SCAN predicts that cubic CaZrPb2O6 (space group F-43m, cubic) has a computed bandgap energy of 2.88 eV.

rev-vdW-DF2 predicts that SnGe2S3 (space group P21/m) has a volume per atom of 22.9 Å^3/atom.

PET-MAD-S 1.6 (machine-learned potential) predicts that Fr2PtF5 (space group P4/mmm) has a frequency of the lowest Γ-point optical mode (negative values denote imaginary frequencies) of 42.46 cm^-1.

PBE0-1/3 gives CuAlTe2 (space group P42/m) a computed Eg (direct) of 3.942 eV. In experiments on CuAlTe2 (I-42d), the band gap is 2.06 eV.

WC predicts that hexagonal NbCu2Al (space group P63/mmc, hexagonal) has an electronic density of states near the Fermi level (within about 0.2 eV) of 0.325 states/eV per atom.

PBEsol predicts that rhombohedral AgYS2 (space group R3m, rhombohedral) has a mh* (harmonic average over directions) of 0.516 m₀ and a median optical excitation energy of 4.887 eV.

PBEsol gives rhombohedral Y3ScO6 (space group R-3, rhombohedral) (ε_biax = +2.25% in the (10-10) plane, all other strains zero) an electron band mass of 0.53 m₀.

MACE-MPA-0 (machine-learned potential) gives trigonal USb2O6 (space group P-3m1, trigonal) a volume per atom of 13.5 Å^3/atom. As measured, USb2O6 (C2/m) has a volume of 14.96 Å³/atom (diffraction).

r2SCAN predicts that trigonal Pt9LiAg2 (space group P-3m1, trigonal) (ε_biax = +1.6% in the (0001) plane, all other strains zero) has a computed bandgap energy of 0.00 eV.

MEAM (force field) gives MnNi6 (space group C2/m) a frequency of the lowest Γ-point optical mode (negative values denote imaginary frequencies) of 139.3 cm^-1.

HSE06+D3 gives monoclinic AsOF (space group Cc, monoclinic) (under biaxial strain of +3% in the (100) plane) a computed Eg (direct) of 5.628 eV and a mh* (harmonic average over directions) of 1.636 m₀.

r2SCAN+D3(BJ) predicts that rhombohedral NbW4S9Te (space group R3m, rhombohedral) has a ΔEf of -0.92 eV/atom.